How well do first-principles methods describe BaNi2V2O8 (R-3)?

Lattice constant c: measured: 22.3 Å; 22.33 Å (diffraction) | calculated: PBE+U 22.98 Å; DFT-PBEsol 22.59 Å; DFT-HSE06 23.01 Å
Lattice constant a: measured: 5.028 Å; 5.037 Å (diffraction) | calculated: PBE+U 5.084 Å; DFT-PBEsol 4.941 Å; DFT-HSE06 5.006 Å
Néel temperature: measured: 50 K (approximate onset of long-range order); 48 K (for Ni, of the Ni moments, on a single crystal) | calculated: r2SCAN+U 30 K